| Formula | Symmetry | Case | Method | Result | experiment |
|---|---|---|---|---|---|
| RbIO3 | Pmn21 | (110) surface, 10.9 Å film | HISS+SOC | theoretical lowest direct bandgap 5.132 eV | bulk RbIO3 (R3m): band gap 4.0 eV (powder) |
| InSbS₂Se | No. 11 | two-dimensional crystal, 2 layers thick | PBEsol+D3 | theoretical lowest direct bandgap 1.418 eV | - |
| Pb₂CdSeTe₂(112̄0) surface | No. 156 | 10.9 Å thin film | MS1 | theoretical lowest direct bandgap 1.190 eV | - |
| ordered PtS₀.₇₅Se₁.₂₅ | No. 8 | - | r2SCAN+D3(BJ)-ATM | theoretical lowest direct bandgap 0.494 eV | - |
| HfSn4S9Se | Cm | - | HSEsol | theoretical lowest direct bandgap 1.662 eV | - |
| BaZrPd2Sb2 | P-3m1 | (11-20) surface, 9.1 Å film | HSE06 | theoretical lowest direct bandgap 0.312 eV | - |
| ordered W₀.₆Mo₀.₄SSe | No. 8 | two-dimensional crystal, 2 layers thick | HISS | theoretical lowest direct bandgap 2.020 eV; directionally averaged hole effective mass (harmonic mean) 0.978 m_0 | - |
| Si4CGe3 | P3m1 | (11-20) surface, 9.2 Å film | PBEsol | theoretical lowest direct bandgap 0.466 eV | - |
| CsNa₂TaS₄(1 0 0) surface | No. 121 | 3.6 Å thin film | HSE06 | theoretical lowest direct bandgap 3.232 eV | - |
| Rb₂TiBr₄I₂(0 1 0) surface | No. 12 | 11.2 Å thin film | PBEsol | theoretical lowest direct bandgap 1.205 eV | - |
| AgBiF₄(1 0 0) surface | No. 109 | 11.5 Å thin film | HSE06 | theoretical lowest direct bandgap 3.833 eV | - |
| Pt₃TeS₂Se₃ | No. 8 | two-dimensional crystal, 3 layers thick | HSE06+D3(BJ) | theoretical lowest direct bandgap 0.719 eV | - |
| ZrP2O7 | Pnnm | (001) surface, 5.4 Å film | HSE03 | theoretical lowest direct bandgap 4.990 eV | - |
| ordered Cd₀.₈Zn₀.₂Se₀.₂Te₀.₈ | No. 8 | - | r2SCAN+D4 | theoretical lowest direct bandgap 1.090 eV | - |
| Tl2Cu2HfSe4 | C2/m | - | HSE06 | theoretical lowest direct bandgap 1.061 eV | - |
| AgZnGaS₃(0 1 0) surface | No. 8 | 5.7 Å thin film | LDA | theoretical lowest direct bandgap 1.807 eV | - |